beta-acetonitrile (C$_{2}$H$_{3}$N) (space group Cmc2$_{1}$) by LDA => volume 8 Å³ per atom; vs experimental value: volume = 10.74 Å³/atom (206 K, diffraction)
CuPt-ordered InGaSb$_{2}$ by r²SCAN => volume 32 Å³ per atom
Nb$_{3}$WTe$_{2}$S$_{2}$Se$_{4}$ (space group Pm) by rev-vdW-DF2 => volume 22 Å³ per atom
Sn$_{2}$Pb$_{2}$SeTe$_{3}$ (space group Cmmm), under 1 GPa by GGA-PBEsol => volume 30 Å³ per atom